IrCoAl₂ (Fm3̄m, #225) / HISS / volume per atom: 12.2 Å3/atom
HfCuSi₂ (P4/nmm, #129), -1.2% isotropic strain within the (001) plane / r2SCAN+SOC / volume per atom: 14.9 Å3/atom
ordered MgS₀.₂₅Se₀.₇₅ (Pm3̄m, #221), at a pressure of 12 GPa / PET-OMAD-S (machine-learned potential) / volume per atom: 17.0 Å3/atom
Tl2HSCl (P4mm) / PBEsol / volume per atom: 23.4 Å3/atom
Ge₂Sc (Fmmm, #69) / rev-vdW-DF2 / volume per atom: 19.2 Å3/atom
LaNi₂Al₃ (P6/mmm, #191) / r2SCAN+rVV10 / volume per atom: 16.7 Å3/atom; vs expt.: LaNi2Al3 (Cmcm): volume = 17.06 Å³/atom (diffraction)
BaSrSbI (R3m, #160) / PET-OMat-S (machine-learned potential) / volume per atom: 44.1 Å3/atom
CuIn4AlS8 (P-42m) / HSE06 / volume per atom: 24.5 Å3/atom
Pd3Bi (Pmmn) / r2SCAN / volume per atom: 17.3 Å3/atom
TaVCu₆Zn₄ (I4/mmm, #139) / SG4 / volume per atom: 12.7 Å3/atom
inverse perovskite Ti₃InN / N12 / volume per atom: 14.2 Å3/atom
Ca3La3AlGa2Si3 (C2) / r2SCAN+SOC / volume per atom: 26.3 Å3/atom